At the r²SCAN level, K₃SH in Pm-3m shows an elastic stiffness constant C44 of 10.47 GPa, a ν (Hill average) of 0.208, a polycrystalline longitudinal sound velocity of 4.447 km/s, a shear sound speed (polycrystalline) of 2.699 km/s and an elastic Debye temperature θ_D of 301.6 K. At the HSE06 level, ordered In₀.₅Ga₀.₅N in P-4m2 (biaxial ε_∥ = +2%, (100) plane) shows a calculated energy gap of 1.12 eV. In the lab, In0.5Ga0.5N (alloy, wurtzite, P63mc) shows a band gap of 1.75 eV (film, 295 K, optical absorption).